First-principles data

[DFT-LDA] HfSi3O8 (space group R3m, No. 160): computed band gap = 4.45 eV
[HSEsol] rock-salt MnTe (remark: not the ground state): computed band gap = 0.00 eV [measured: MnTe (NiAs type, P63/mmc): band gap 1.27 eV]
[DFT-LDA] Na2AgBi3S6 (space group C2/m, No. 12), (001) plane strained biaxially by +0.5%: computed band gap = 0.62 eV
[DFT-LDA] ScIn3O6 (space group R3), -2% uniaxial strain along [11-20]: computed band gap = 2.28 eV
[revPBE] SiGe (space group R-3m), +1.5% uniaxial strain along [0001], other dimensions held: computed band gap = 0.35 eV [measured: Si0.5Ge0.5 (alloy, amorphous): optical gap 1.43 eV (film, hydrogenated a-Si,Ge:H, about 50 at.% Ge, magnetron sputtered, Tauc plot)]
[r²SCAN] LiNa2CuSe2 (space group P-6m2, No. 187), (0001) plane strained biaxially by -1%: computed band gap = 0.78 eV
[LAK] AgInW2O8 (space group P2/c), -1.6% biaxial strain in the (001) plane: computed band gap = 2.21 eV [measured: AgInW2O8 (P2/c): band gap 3.12 eV (nanostructure, UV-vis diffuse reflectance)]
[GGA-PBE] niningerite (MgS), at a pressure of 2.5 GPa: computed band gap = 2.82 eV
[GW (G₀W₀@PBE)] InAlN2 (space group P3m1): computed band gap = 1.23 eV [measured: Al0.5In0.5N (alloy, wurtzite, P63mc): optical gap 2.56 eV (film, sputtered on sapphire, degenerate n-type 10^20-10^21 cm-3, Burstein-Moss shifted)]
[GGA-PBE] HfWN (space group Cmmm, No. 65): computed band gap = 0.00 eV
[GGA-PBEsol] ScGaGeO (space group R-3m, No. 166): computed band gap = 0.00 eV
[optB88-vdW] Mg5Zn2O7 (space group R-3m, No. 166): computed band gap = 3.40 eV
[GGA-PBE] InGaSTe (space group Pm): computed band gap = 1.00 eV
[HSE06@PBE] Pb2GaNbO6 (space group P4/mmm, No. 123), (100) plane strained biaxially by +0.5%: computed band gap = 2.76 eV
[PBE+D3(BJ)] Ag2Hg (space group P-6m2, No. 187): computed band gap = 0.00 eV
[GW (G₀W₀@PBE)] wurtzite CdTe: computed band gap = 1.20 eV [measured: CdTe (P63mc): band gap 1.47 eV (film, UV-Vis absorption)]